At the PBEsol level, Cd$_4$Mg$_2$S$_3$Se$_3$ (P3m1) shows a mean atomic volume of 25.6 Å3/atom.

According to MACE-MPA-0 (machine-learned potential), Si$_2$GeSn (Cm) (-2.4% strain applied along the [100] axis) has a mean atomic volume of 24.3 Å3/atom.

At the PET-OMat-S (machine-learned potential) level, Ru$_2$RhNi (Pmmm) shows a mean atomic volume of 13.2 Å3/atom.

According to CHGNet 0.3.0 (machine-learned potential), MnFeGe (P6$_3$/mmc) (+1% isotropic strain within the (0001) plane) has a mean atomic volume of 12.5 Å3/atom.

At the PBE+D3(BJ) level, Ru$_2$Cl$_3$Br$_3$ (Pm) (+0.5% isotropic strain within the (001) plane) shows a mean atomic volume of 24.7 Å3/atom.

At the PBEsol level, WB4 (Immm) shows a mean atomic volume of 8.5 Å3/atom. In the lab, WB4 (P63/mmc) shows a volume of 7.42 Å³/atom (diffraction).

At the SevenNet-0 (machine-learned potential) level, Ta2NbN3 (P3) shows a mean atomic volume of 11.6 Å3/atom.

At the LDA level, cubic titanium dioxide (Fm$\bar{3}$m) shows a mean atomic volume of 8.8 Å3/atom. In the lab, TiO2 (P42/mnm) shows a volume of 10.39 Å³/atom (300 K, diffraction).

According to r²SCAN, platinum dialuminide (I4/mmm) has a mean atomic volume of 15.0 Å3/atom. Experiment gives PtAl2 (Fm-3m) a volume of 17.20 Å³/atom (diffraction).

According to PBE, ZrTiSi2 (Pmn21) (-1% biaxial strain in the (001) plane) has a mean atomic volume of 16.1 Å3/atom.

At the PET-OMat-S (machine-learned potential) level, Au$_2$AlPbO$_4$ (P$\bar{6}$m2) shows a mean atomic volume of 14.2 Å3/atom.

According to SevenNet-0 (machine-learned potential), B20 RuGe has a mean atomic volume of 14.7 Å3/atom.

According to PBE, PdAuSn$_2$ (P$\bar{3}$m1) (-1.5% strain applied along the [0001] axis) has a mean atomic volume of 22.0 Å3/atom.

At the r²SCAN level, MgLaYO$_4$ (I4mm) shows a mean atomic volume of 12.7 Å3/atom.

According to PBE, Pb2SnTiO6 (Amm2) has a mean atomic volume of 15.0 Å3/atom.

At the PET-OMAD-S (machine-learned potential) level, nitratine (NaNO3) (R-3c) (-0.75% biaxial strain in the (11-20) plane) shows a mean atomic volume of 12.4 Å3/atom. Measurements on unstrained NaNO3 (R-3c) find a volume of 12.48 Å³/atom (293 K, diffraction).

According to PBE, zinc-blende gallium nitride (F$\bar{4}$3m) (pressure: 4 GPa) has a mean atomic volume of 11.5 Å3/atom. Measurements on GaN (P63mc) at ambient pressure find a volume of 11.52 Å³/atom (diffraction).

According to r²SCAN, Cd$_3$BeS$_3$Se (R3m) has a mean atomic volume of 23.0 Å3/atom.

At the GFN1-xTB (tight binding) level, In$_3$Al$_3$P$_5$As (Pmm2) shows a mean atomic volume of 23.7 Å3/atom.

At the PBE level, monoclinic lithium zirconate (C2/c) (+3% isotropic strain within the (001) plane) shows a mean atomic volume of 10.9 Å3/atom.

At the r²SCAN level, SnGe$_3$ (P6$_3$mc) (+1% isotropic strain within the (0001) plane) shows a mean atomic volume of 26.2 Å3/atom.

According to PBEsol, Pt$_3$NiSi$_4$ (P2$_1$/m) has a mean atomic volume of 14.1 Å3/atom.

At the PBEsol level, HgZnSSe (P3m1) shows a mean atomic volume of 23.9 Å3/atom.

At the PET-OMat-S+D3(BJ) (machine-learned potential) level, yttrium tantalate (P2$_1$) (+1% isotropic strain within the (001) plane) shows a mean atomic volume of 12.0 Å3/atom. In the lab, unstrained YTaO4 (P2/c) shows a volume of 12.21 Å³/atom (diffraction).

According to LDA, manganese selenide (R$\bar{3}$m) has a mean atomic volume of 18.1 Å3/atom. When MnSe (P63mc) is measured, the volume is 24.70 Å³/atom (diffraction).

At the GFN1-xTB (tight binding) level, IrCo$_2$NiSi$_8$ (C2/m) shows a mean atomic volume of 14.6 Å3/atom.

According to PBE+U, Na$_2$Cr$_2$SnO$_6$ (C2/m) has a mean atomic volume of 12.4 Å3/atom.

At the r²SCAN level, simple cubic antimony shows a mean atomic volume of 29.6 Å3/atom. When Sb (Pm-3m) is measured, the volume is 31.55 Å³/atom (diffraction).

According to PBE, AlGaS3 (R3c) has a mean atomic volume of 18.2 Å3/atom.

At the PBEsol level, tin diselenide (Fd$\bar{3}$m) shows a mean atomic volume of 26.3 Å3/atom. Measurements on SnSe2 (P-3m1) find a volume of 25.74 Å³/atom (diffraction).

At the LDA level, TaMnRuAl (F$\bar{4}$3m) shows a mean atomic volume of 13.4 Å3/atom.

At the r²SCAN level, SnSi2CGe2 (P3m1) (-3% uniaxial strain along [0001]) shows a mean atomic volume of 19.2 Å3/atom.